First-principles data

Compound; Space group; System; expt.; Method; Remark; Result
NbMoSe3Te; P3m1; neutral Mo vacancy, 24-atom cell; -; LDA; -; DOS near EF (about ±0.4 eV) 0.836 states/eV per atom
ordered WGe0.5Si1.5 (1 1 0) surface; P4mm, tetragonal; 4.6 Å film; -; PBE; -; electron work function 4.61 eV
ZrWC2; P-6m2, hexagonal; -; -; PET-OMAD-S (machine-learned potential); -; min. optical phonon freq. at Γ (imag. as negative) 147.9 1/cm
CaMg3F8; Pm-3m, cubic; -; -; PET-MAD-S 1.6 (machine-learned potential); doubtful: the cell and its end members may not have kept one structure; energy of mixing ΔE_mix (reference states: CaF2 and MgF2, both in space group Fm-3m) 38.04 meV per atom
Au2Al; -; (110) film, about 9 Å thick, with Hf for the outermost Al; -; PBE; -; electron work function 4.57 eV
hexagonal zinc selenide (11-20) surface; -; 4.0 Å film; ZnSe (F-43m): surface energy = 0.6 J/m² ((110) face, fracture energy, fracture experiments); PET-MAD-S 1.6 (machine-learned potential); -; surface energy σ 0.35 J m⁻²
Cd3F2Br4; I4/mmm; (100) surface, 8.1 Å film; -; PBE+D4; -; electron affinity (EA) 4.95 eV
InCrO3; R3c; -; InCrO3 (Pnma): ordered moment = 2.5 μB (for Cr, 1.5 K, neutron powder diffraction); PBEsol; -; largest local magnetic moment (spin contribution) 2.798 μ_B
Cu3Al2 (0 0 1) surface; C2/m, monoclinic; 12.9 Å film; -; PBE; -; DOS near EF (about ±0.2 eV) 0.309 states/eV per atom
Ru2PtCoAl2 (1 1 0) surface; P4mm, tetragonal; 8.2 Å film; -; PBE; -; surface energy σ 1.86 J m⁻²
ordered NbAs0.5P0.5 (0 1 0) surface; Cm, monoclinic; 8.5 Å film; -; PBE; -; surface energy σ 2.41 J m⁻²
Ga2AlN3; P3m1; C substituting for N (next to 4 Ga), under +4.5% of biaxial strain in the (0001) plane ({111} on the underlying cubic axes), 1 in 12; -; PBE0; doubtful; "net spin magnetisation per cell 0.250 μ_B; largest local magnetic moment (spin contribution) 0.084 μ_B"
Hf4Sn12PS31; R3m, rhombohedral; -; -; AM05; -; largest local magnetic moment (spin contribution) 0.250 μ_B
InGa2Se3; Cm, monoclinic; -; -; r²SCAN+D3(BJ); -; CBM effective mass 0.13 mₑ
ordered MoS0.5Se1.5; P2/m, monoclinic; atomically thin sheet, 1 layer; -; HSE06@PBE; -; calculated E_gap 2.01 eV
MnNiCo2Pd12; I4/mmm, tetragonal; -; -; PBEsol; -; cell volume per atom 13.8 Å³ per atom
Au; Fm-3m; (001) surface, 4.2 Å film; Au (Fm-3m): mean surface energy = 1.41 J/m² (near melting point); EAM (force field); -; surface energy σ 1.47 J m⁻²
ordered Hf0.5Ti0.5O2 (0 1 0) surface; P21/m, monoclinic; 5.5 Å film; -; LDA+U; -; IP 7.55 eV
AuGa; Pnma, orthorhombic; -; volume = 17.14 Å³/atom (diffraction); PET-OMAD-S (machine-learned potential); -; cell volume per atom 17.3 Å³ per atom
silver copper sulfide (AgCuS); Cmcm, orthorhombic; (1 0 0) facet, 5.8 Å film; -; PBE; -; surface energy σ 0.33 J m⁻²
In2Al2P2SbAs; Pm, monoclinic; -; -; PBE; doubtful: it includes the strain energy of another functional's geometry; energy of mixing ΔE_mix (reference states: InAlPAs and InAlPSb, both in space group Pm) -7.239 meV per atom
rhombohedral germanium telluride (11-20) surface; -; 10.4 Å film; GeTe (R3m): electron affinity = 4.2 eV (2e+20 carriers per cm³, from Al-Al2O3-GeTe junction, tunnelling); PBEsol; -; electron affinity (EA) 4.26 eV
NaSn2; Fmmm, orthorhombic; -; -; PBEsol; -; "DOS near EF (about ±0.2 eV) 0.421 states/eV per atom; Fermi-surface average of vF 9.370 10⁵ m/s"
SiGe2N4; Imma, orthorhombic; -; -; TPSS; -; calculated E_gap 2.39 eV